Computed values

Zn23Cr7TiSnN32 (Cm) by HSE → volume 11.6 Å^3/atom
AcSCl (F-43m) by r²SCAN+rVV10 → volume 28.9 Å^3/atom
Sc2Sn3Br12 (P2_1/m, no. 11) by r²SCAN → volume 34.7 Å^3/atom
RbLi2Bi (Pmmn, no. 59) by r²SCAN+rVV10 → volume 30.6 Å^3/atom
Cd3(OH)2Cl4 (P3m1) by HSE06+D3 → volume 17.4 Å^3/atom
MgIn10Se10S6 (R3m) by r²SCAN → volume 25.5 Å^3/atom
SiO2 (I-43m) by r²SCAN → volume 18.8 Å^3/atom; vs lab value: SiO2 (P3221): volume = 12.54 Å³/atom (diffraction)
AgPtO3 (R-3, no. 148) by r²SCAN → volume 12.6 Å^3/atom
Sr6ScAl(BO3)6 (R-3, no. 148) by r²SCAN → volume 11.8 Å^3/atom
Sc5Te4Se4 (P-1, no. 2) by r²SCAN+rVV10 → volume 27.2 Å^3/atom
W18ReS35 (P3m1, no. 156) by r²SCAN+rVV10 → volume 17.9 Å^3/atom
NiNbO4 (C2/m) by r²SCAN → volume 12.0 Å^3/atom
Mn2Co4AlSb (I4_1/amd, no. 141) by r²SCAN → volume 12.3 Å^3/atom
PbCu2O2 (C2/c, no. 15) by GGA-PBEsol → volume 14.6 Å^3/atom; vs lab value: volume = 15.08 Å³/atom (diffraction)
zinc-blende ZnS by r²SCAN → volume 19.6 Å^3/atom; vs lab value: volume = 20.51 Å³/atom (diffraction)
Ba2PbTeO6 (C2/m) by r²SCAN+rVV10 → volume 16.0 Å^3/atom
Ag16PbMg7Ge8Se32 (P-4, no. 81) by HSEsol → volume 25.4 Å^3/atom
NdYZn2As2O2 (R3m, no. 160) by r²SCAN → volume 18.1 Å^3/atom
Hf3Ru4Bi (Im-3m, no. 229) by r²SCAN+rVV10 → volume 16.9 Å^3/atom
CaF2 (Pnma, no. 62) by r²SCAN → volume 12.3 Å^3/atom; vs lab value: CaF2 (Fm-3m): volume = 13.59 Å³/atom (298 K, diffraction)
PtRhO2 (R-3m, no. 166) by r²SCAN → volume 11.9 Å^3/atom
Ca2La3Ge3 (P6_3/mcm, no. 193) by GGA-PBEsol → volume 28.2 Å^3/atom
AgMo2(PO4)3 (C2, no. 5) by r²SCAN+U → volume 13.6 Å^3/atom
Nd2Rh2Al (Cmce, no. 64) by r²SCAN → volume 21.5 Å^3/atom
ScCu2Si2 (I4/mmm) by r²SCAN → volume 14.5 Å^3/atom
CaPbS2 (P4/mmm, no. 123) by r²SCAN+rVV10 → volume 24.8 Å^3/atom
ScNi3 (P-4m2) by r²SCAN → volume 12.8 Å^3/atom
LiCa3ErO5 (C2) by r²SCANh → volume 13.0 Å^3/atom
Cu2B2O3I2 (C2) by r²SCAN → volume 18.8 Å^3/atom
BeAl2SiO6 (Pmna, no. 53) by r²SCAN → volume 8.5 Å^3/atom
LiSiB6 (Cmce, no. 64) by r²SCAN → volume 8.8 Å^3/atom
BaCd18Zn17Se36 (P-4m2, no. 115) by HSEsol → volume 25.5 Å^3/atom